With LDA, we obtain for BiSbSe3 in R3m a volume per atom of 27.1 Å³ per atom.
Calculations on SnCSe4 in C2 (at p = 7.5 GPa) with PBEsol yield a volume per atom of 18.8 Å³ per atom.
With LDA, we obtain for Ga2Y in P6/mmm (+1.5% axial strain in the [0001] direction) a volume per atom of 19.8 Å³ per atom. Experimentally, unstrained Ga2Y (P6/mmm) has a volume of 21.10 Å³/atom (diffraction).
With PET-MAD-S 1.6 (machine-learned potential), we obtain for ordered Si0.5Ge0.25Sn0.25 in R3m (+1% axial strain in the [0001] direction) a volume per atom of 24.3 Å³ per atom.